## PdPtSi$_{2}$ (No. 11), -1% biaxial strain in the (010) plane
PBEsol results
lattice constant a: 5.487 Å
lattice constant b: 3.598 Å
lattice constant c: 5.918 Å
density: 10.16 g/cm³
mean distance to the nearest neighbour: 2.416 Å
shortest distance from Pd to its first shell of neighbours: 2.412 Å

## Au$_{2}$CuSn$_{3}$ (No. 164), +1.5% uniaxial strain along [0001]
PBEsol results
lattice constant a: 4.249 Å
lattice constant c: 16.28 Å
density: 10.62 g/cm³
mean distance to the nearest neighbour: 2.718 Å
shortest distance from Au to its first shell of neighbours: 2.627 Å
mean transverse strain: -0.445 %

## PtSe2, sheet
PBEsol results
lattice constant a: 3.701 Å
mean distance to the nearest neighbour: 2.499 Å
height between the outermost atoms: 2.592 Å
shortest distance from Pt to its first shell of neighbours: 2.499 Å
longest distance from Pt to its first shell of neighbours: 2.499 Å

## C$_{6}$MoNb$_{3}$Ta$_{2}$ (No. 156)
PBEsol results
lattice constant a: 3.133 Å
lattice constant c: 15.30 Å
density: 10.32 g/cm³
mean distance to the nearest neighbour: 2.206 Å

## CuGeHf (No. 139)
PBEsol results
lattice constant a: 3.743 Å
lattice constant c: 13.36 Å
density: 11.17 g/cm³
mean distance to the nearest neighbour: 2.586 Å
measured: a = 3.764 Å (single crystal, single-crystal X-ray diffraction)

## Al$_{2}$Si$_{2}$Sr (No. 164), -1.5% biaxial strain in the (0001) plane
PBE results
lattice constant a: 4.144 Å
lattice constant c: 7.497 Å
density: 2.946 g/cm³
mean distance to the nearest neighbour: 2.640 Å
shortest distance from Sr to its first shell of neighbours: 3.165 Å
longest distance from Sr to its first shell of neighbours: 3.165 Å
measured: unstrained Al2Si2Sr (trigonal CaAl2Si2-type, P-3m1): a = 4.19, c = 7.429 Å (powder XRD)

## PbZnI4 (P3m1), +1.2% biaxial strain in the (0001) plane
PBE+D3(BJ) results
lattice constant a: 4.273 Å
lattice constant c: 13.87 Å
density: 5.906 g/cm³
mean distance to the nearest neighbour: 3.058 Å
shortest distance from Pb to its first shell of neighbours: 3.203 Å
longest distance from Pb to its first shell of neighbours: 3.204 Å

## In$_{9}$Mn$_{4}$Nd$_{11}$ (No. 65)
PBE results
lattice constant a: 14.97 Å
lattice constant b: 22.43 Å
lattice constant c: 3.832 Å

## Gd$_{4}$Ge$_{6}$Ir$_{6}$Rh (No. 229)
PBE+U results
lattice constant a: 8.477 Å

## Ge$_{5}$Ni$_{3}$O$_{14}$Rb$_{2}$ (No. 2)
PBE+U results
lattice constant a: 6.065 Å
lattice constant b: 7.142 Å
lattice constant c: 7.834 Å

## Ba$_{2}$O$_{6}$SnTi (No. 123)
PBEsol results
lattice constant a: 4.061 Å
lattice constant c: 8.084 Å
density: 6.690 g/cm³
mean distance to the nearest neighbour: 2.162 Å

## 51R-silicon carbide (No. 160)
PBE results
lattice constant a: 3.095 Å
lattice constant c: 129.1 Å
density: 3.172 g/cm³
mean distance to the nearest neighbour: 1.895 Å
shortest distance from Si to its first shell of neighbours: 1.894 Å
longest distance from Si to its first shell of neighbours: 1.904 Å
measured: a = 3.08, c = 129 Å (51R), density = 3.218 g/cm³ (51R, 300 K)